| Formula | Space group | Method | Remark | Result | expt. |
|---|---|---|---|---|---|
| tetragonal MgZrO3 (101) surface | No. 140 | r2SCAN meta-GGA | perhaps lowered by a distortion | surface formation energy 0.09 J m⁻² | - |
| triclinic Cu31Ag9 | No. 1 | r2SCAN meta-GGA | - | V/N 12.8 Å³ per atom | - |
| triclinic Y24Cu7VO48 | No. 1 | r²SCAN+U | - | formation energy from the elements -3.18 eV atom⁻¹ | - |
| tetragonal CoSn2 | No. 140 | r²SCAN+rVV10 | - | V/N 17.9 Å³ per atom | volume 18.42 Å³/atom (diffraction) |